First-principles data

Q: What does r2SCAN meta-GGA give for B2 Co1 Nb1 [Pnma, no. 62]?
A: The formation energy is -0.60 eV per atom.

Q: What does G0W0 with the Wannier-Mott model (from r2SCAN) give for Al2 S2 Se2 Zn1 [Imma, no. 74] (remark: with the binding by the Wannier-Mott model)?
A: The lowest direct excitonic transition energy from G₀W₀ and the Bethe–Salpeter equation is 3.13 eV.

Q: What does G0W0@r2SCAN give for SrGa4Se7 [Pmn21]?
A: The calculated difference between the direct and fundamental G0W0 band gaps without excitonic effects is 0.01 eV.

Task: estimate the the RPA on formation and cohesion (on r2SCAN's orbitals) result for Ba(ClO3)2·H2O [C2/c, no. 15].
Answer: RPA energy of formation ΔE_f -0.85 eV per atom and E_coh (RPA) 3.01 eV per atom
In the lab, it shows a formation enthalpy of -1066 kJ/mol for Ba(ClO3)2(H2O) (298.15 K).

Task: estimate the r2SCAN meta-GGA result for a Nb8 Ni2 O15(113) slab [C2/c, no. 15].
Answer: surface energy γ 1.24 J m⁻²

Task: estimate the r2SCAN+rVV10 result for the (100) surface of Ca3LaSb3 [P213] (remark: may be polar).
Answer: surface energy γ 0.86 J m⁻²

Task: estimate the r2SCAN+U result for NiO(OH) [Cm].
Answer: formation energy -1.00 eV per atom
Experimentally, NiO(OH) (phase not stated) has a formation enthalpy of -391.2 kJ/mol (298 K).

Q: What does r2SCAN+rVV10 give for O1 Pt1 [P4_2/mmc, no. 131]?
A: The crystallographic density D_x is 13.73 g/cc, the formation energy ΔE_cp relative to the most competing phases is 103 meV atom⁻¹ and the cohesion energy is 4.86 eV per atom.
In the lab, it shows a density of 14.1 g/cm³.

Q: What does r2SCAN meta-GGA give for a Mn1 Sn4 Ti1(10-11) slab [P6_222, no. 180]?
A: The surface energy γ is 0.81 J m⁻².

Task: estimate the r2SCAN meta-GGA result for Al1 Co1 Fe2 [Immm, no. 71].
Answer: bulk modulus B 158 GPa

Q: What does r2SCAN+rVV10 give for As2 Ba3 O8 [R-3m, no. 166]?
A: The crystallographic density D_x is 5.67 g/cc, the formation energy ΔE_cp relative to the most competing phases is -184 meV atom⁻¹ and the cohesion energy is 5.33 eV per atom.
In the lab, it shows a density of 5.6 g/cm³ (trigonal).

Q: What does r2SCAN meta-GGA give for Ba1 Ca1 Si1 [Pnma, no. 62]?
A: The formation energy is -0.54 eV per atom.

Task: estimate the r2SCAN meta-GGA result for Co1 Ga2 Hf6 [P-62m, no. 189] (remark: the magnetic order is undecided).
Answer: total magnetic moment per atom 0.04 μB/atom

Task: estimate the diffusion Monte Carlo on cohesion (with LDA's fixed nodes, against r2SCAN) result for Al1 P1 Si1 [R3m, no. 160].
Answer: DMC correction to the cohesive energy -0.01 eV per atom

Task: estimate the r2SCAN meta-GGA result for a B2 Ca1 Rh3(20-21) slab [P6/mmm, no. 191].
Answer: surface energy γ 1.85 J m⁻²

Task: estimate the LDA against the same mixture relaxed again result for Ca2 Ir2 O7 [Fd-3m, no. 227] (compare: mixture).
Answer: LDA energy relative to the mixture of competing phases -30 meV atom⁻¹

Task: estimate the HSE06 hybrid DFT result for Ba1 O8 V3 [P2_1/m, no. 11].
Answer: largest atomic magnetic moment 0.68 μB, spontaneous magnetization 0.00 T and energy of the lowest non-ferromagnetic order relative to the ferromagnetic state -1 meV per magnetic atom

Q: What does r2SCAN meta-GGA give for Cu3 Ga2 Sr1 [Cmmm, no. 65]?
A: The formation energy is -0.24 eV per atom.

Q: What does r2SCAN meta-GGA give for O2 Ti3 [R-3c, no. 167]?
A: The total magnetic moment per atom is 0.00 μB/atom.

Task: estimate the r2SCAN meta-GGA result for Al2 Ru1 [Fddd, no. 70].
Answer: bulk modulus B 184 GPa

Q: What does r2SCAN meta-GGA give for Al8 Cu4 Dy1 [I4/mmm, no. 139] (remark: 4f moments left out)?
A: The total magnetic moment per atom is 0.00 μB/atom.

Task: estimate the r2SCAN+U result for YCu3Cr4O12 [Im-3].
Answer: average volume per atom 9.6 A^3/atom

Q: What does the RPA on formation and cohesion (on r2SCAN's orbitals) give for In1 Te4 Zr2 [P2/m, no. 10]?
A: The E_coh (RPA) is 4.15 eV per atom.

Task: estimate the HSE06 hybrid DFT result for Ca1 P2 Zn2 [P-3m1, no. 164].
Answer: calculated direct gap E_g^dir 1.94 eV

Task: estimate the r2SCAN meta-GGA result for Ge1 Mn1 Zr1 [Pnma, no. 62].
Answer: formation energy -0.71 eV per atom

Task: estimate the r2SCAN meta-GGA result for Sb1 Sc1 Zr1 [I4/mmm, no. 139] (NM calculation).
Answer: average volume per atom 22.4 A^3/atom

Q: What does r2SCAN meta-GGA give for V5C2 [C2/c]?
A: The average volume per atom is 10.6 A^3/atom.

Task: estimate the r2SCAN meta-GGA result for Fe5 Mn3 [Cmmm, no. 65].
Answer: total magnetic moment per atom 1.98 μB/atom

Task: estimate the r2SCAN meta-GGA result for L12 CrPt3.
Answer: average volume per atom 14.8 A^3/atom
Measurements on CrPt3 (Pm-3m) find a volume of 14.52 Å³/atom (diffraction).

Q: What does r2SCAN meta-GGA give for As1 Cr1 Mg1 [Amm2, no. 38]?
A: The formation energy is -0.40 eV per atom.

Q: What does r2SCAN+rVV10 give for beta-TeI?
A: The total magnetic moment per atom is 0.00 μB/atom.

Task: estimate the r2SCAN+rVV10 result for B1 Rb3 S3 [P2_1/c, no. 14].
Answer: crystallographic density D_x 2.97 g/cc, formation energy ΔE_cp relative to the most competing phases -126 meV atom⁻¹ and cohesion energy 3.81 eV per atom